Computed values

Ni3S2 (R32), -2.4% uniaxial strain along [11-20], other dimensions held by WC -> density of states within about 0.2 eV of the Fermi level 0.369 states/eV per atom, energy relative to the unstrained cell 6.287 meV/atom, uniaxial stress, positive in tension -6.767 GPa
tetragonal Sr2TiSnO6 (#83) by DFT-PBEsol -> formation energy -2.80 eV/atom
stannite-type Cu2MnSnS4, +2% (110) biaxial strain by DFT-PBEsol -> density of states within about 0.2 eV of the Fermi level 0.141 states/eV per atom, spin polarisation near the Fermi level 19.89 %, largest spin moment on one atom 4.033 μB, energy relative to the unstrained cell 5.589 meV/atom, mean in-plane stress, positive in tension 2.374 GPa; vs measured: Cu2MnSnS4 (I-42m): ordered moment = 4.28 μB (for Mn, at 2 K, by neutron diffraction, on a single crystal)
tetragonal ordered Na2S0.5Se0.5 (#123), -1% (001) biaxial strain by r²SCAN+D3(BJ) (remark: doubtful) -> hole mass (harmonic mean over directions) 1.620 m_e